Compound  Space group  Case  measured  Functional  V/N [Å³ per atom]
Na3TaF8  C2/c  at 4 GPa  Na3TaF8 (C2/c) at ambient pressure: volume = 12.28 Å³/atom (153 K, diffraction)  DFT-PBEsol  11
ZrFeRhTl  F-43m  -  -  DFT-PBEsol  16
NbW6Al  P4/mmm  +1.6% biaxial strain parallel to (001)  -  DFT-PBEsol  16
CoRh3Cu4Al8  Imm2  +0.75% biaxial strain parallel to (001)  -  DFT-PBEsol  13